Q: What does r2SCAN+rVV10 give for monoclinic CsGeS₃Sc (space group P2₁/m) (remark: without LO-TO splitting)?
A: The ω_max(Γ) is 360 cm^-1.

Q: What does r2SCAN give for CNb₂P MAX phase (remark: without LO-TO splitting)?
A: The ω_max(Γ) is 600 cm^-1.

Task: estimate the r2SCAN result for tetragonal strontium hydride chloride (SrHCl) (space group P4/nmm) (remark: without LO-TO splitting).
Answer: ω_max(Γ) 969 cm^-1

Q: What does r2SCAN+rVV10 give for monoclinic Au₂SSe (space group Cm) (remark: without LO-TO splitting)?
A: The ω_max(Γ) is 336 cm^-1.

Task: estimate the r2SCAN result for CsCl-type CuPd (remark: without LO-TO splitting).
Answer: ω_max(Γ) 214 cm^-1

Task: estimate the r2SCAN result for antifluorite sodium oxide (remark: without LO-TO splitting).
Answer: ω_max(Γ) 298 cm^-1

Q: What does r2SCAN+rVV10 give for IO3 (space group P-1) (remark: without LO-TO splitting)?
A: The ω_max(Γ) is 908 cm^-1.

Q: What does r2SCAN give for rhombohedral GaO₆RhSr₃ (space group R3̄c) (remark: without LO-TO splitting)?
A: The ω_max(Γ) is 626 cm^-1.

Task: estimate the r2SCAN+rVV10 result for SnTeSe4 (space group P2/m) (remark: without LO-TO splitting).
Answer: ω_max(Γ) 243 cm^-1

Q: What does r2SCAN give for monoclinic Ag₂S₅Sr₂Zr (space group C2/m) (remark: without LO-TO splitting)?
A: The ω_max(Γ) is 335 cm^-1.

Task: estimate the r2SCAN+U result for orthorhombic CuFMnO₃ (space group Imma) (remark: has imaginary modes; without LO-TO splitting).
Answer: ω_max(Γ) 716 cm^-1

As measured, AlN (F-43m) has a highest zone-centre phonon of 646 cm⁻¹ (film, infrared spectroscopic ellipsometry).
Task: estimate the r2SCAN result for rhombohedral aluminum nitride (AlN) (space group R3m) (remark: without LO-TO splitting).
Answer: ω_max(Γ) 873 cm^-1

Task: estimate the r2SCAN+U result for monoclinic Cr₄F₁₁O (space group P2) (remark: without LO-TO splitting).
Answer: ω_max(Γ) 633 cm^-1

Q: What does r2SCAN give for rhombohedral CaMgSe₂ (space group R3̄m) (remark: without LO-TO splitting)?
A: The ω_max(Γ) is 289 cm^-1.

Task: estimate the r2SCAN+rVV10 result for monoclinic Cs₂PaRbSe₄ (space group P2/m) (remark: without LO-TO splitting).
Answer: ω_max(Γ) 212 cm^-1

Q: What does r2SCAN give for hexagonal SnSrZn (space group P6₃/mmc) (remark: without LO-TO splitting)?
A: The ω_max(Γ) is 193 cm^-1.